Calculated properties

We ran HSE06 on Pd$_2$Si (palladium silicide) (P4/nmm) and found that its density of states within about 0.4 eV of the Fermi energy is 0.115 states/eV per atom.

We ran PBEsol on the magnesium sulfide Mg$_6$S$_5$ (C2/m) and found that its cell volume per atom is 18.3 A^3/atom.

When wurtzite indium nitride (P6$_3$mc) is calculated with PET-MAD-S 1.6 (machine-learned potential), the cell volume per atom is 15.5 A^3/atom. When it is measured, the volume is 15.39 Å³/atom (diffraction).

We ran LDA on L12 Ni3Mn (Pm-3m) (remark: doubtful) and found that its mean carrier speed at the Fermi energy is 2.006 10⁵ m/s.

When Ti2S2SeTe (P3m1) is calculated with optB88-vdW, the C$_{33}$ is 43.85 GPa, the C$_{44}$ is 12.03 GPa and the Poisson's ratio (Voigt–Reuss–Hill average) is 0.244.

We ran r2SCAN+SOC on Hf4GaAlN2 (P-6m2) (on the lattice of Ti4GaAlN2) and found that its density of states within about 0.2 eV of the Fermi energy is 0.279 states/eV per atom.

We ran r2SCAN on Rb2KInI2Br2 (P2/m) and found that its highest Gamma-point phonon wavenumber of the calculated cell is 130.3 cm⁻¹ and its ΔH$_{mix}$ relative to Rb$_2$KInBr$_4$ (P2/m) and Rb$_2$KInI$_4$ (P2/m) is 15.34 meV atom⁻¹.

When BaCaZn intermetallic (I4mm) is calculated with rMS-RPBEl, the density of states within about 0.2 eV of the Fermi energy is 0.980 states/eV per atom and the mean carrier speed at the Fermi energy is 3.538 10⁵ m/s.

We ran MACE-MPA-0 (machine-learned potential) on ZrCdCu (P-6m2) and found that its formation energy is -0.07 eV/atom.

When the barium aluminum telluride BaAl$_2$Te$_4$ (Cccm) is calculated with PBEsol, the wavenumber of the lowest-lying optical phonon at the Brillouin zone centre (negative if imaginary) is 26.56 cm⁻¹, the one-third of the trace of the high-frequency dielectric tensor is 7.330, the lattice thermal conductivity at 300 K, averaged over x, y and z is 1.506 W/m-K, the orientation-averaged phonon thermal conductivity at 300 K for isotopically pure material is 1.520 W/m-K and the direction-averaged n(0) is 2.707.

When Ti$_3$N$_4$ (titanium(IV) nitride) (C2/m) is calculated with optB86b-vdW, the directional harmonic mean hole mass ⟨1/m$_h$*⟩⁻¹ is 0.501 mₑ.

We ran r2SCAN+D3(BJ)+SOC on the scandium silver carbide Sc$_2$Ag$_2$C (R$\bar{3}$m) and found that its density of states within about 0.2 eV of the Fermi energy is 0.404 states/eV per atom.